Calculated properties

| crystal | space group | case | functional | remark | atomic volume [Å3/atom] | measured |
|---|---|---|---|---|---|---|
| PtAg₅ | P6̄m2, No. 187 | - | LDA | - | 15.7 | - |
| La2InFeO6 | R-3 | - | HSE06 | not the ground state | 13.1 | - |
| La₄TeSe₃At₄ | Cm, No. 8 | - | PET-MAD-S 1.6+D3(BJ) (machine-learned potential) | - | 39.6 | - |
| double perovskite La₂FeCoO₆ | R3̄, No. 148 | - | HISS | - | 11.3 | - |
| Gd₃ScO | Pm3̄m, No. 221 | at 6 GPa | PBEsol | not the ground state | 20.9 | - |
| Ga₃In₂As₄Sb | Cm, No. 8 | - | HISS | - | 25.6 | - |
| Al₄B₂As₃Sb₃ | P3m1, No. 156 | - | PBEsol | - | 22.7 | - |
| RuO2 | P42/mnm | - | r2SCAN+D3(BJ) | - | 10.3 | volume 10.45 Å³/atom (diffraction) |
| In₄N₃Sb | Pm, No. 6 | - | GFN1-xTB (tight binding) | doubtful: it relaxed to a cell whose proportions differ from the given one's by over 8% | 19.4 | - |
| Sc₂GaN₃ | I4/mmm, No. 139 | - | HSE06 | - | 10.7 | - |
| Ga₃BP₃Sb | Amm2, No. 38 | - | PET-OMat-S (machine-learned potential) | - | 20.3 | - |
| BeCdGe2P4 | I-4 | - | r2SCAN | - | 19.9 | - |
| LaAsTe | P4/nmm, No. 129 | - | PBEsol | - | 27.2 | LaAsTe (Pnma): volume 28.05 Å³/atom (153 K, diffraction) |
| Li2SrI4 | C2/m | - | WC | - | 37.8 | - |
| TiNiIn₅ | P4/mmm, No. 123 | - | PBEsol | - | 19.9 | - |
| Zr2AuCu | Cmmm | - | HSE06 | - | 18.6 | - |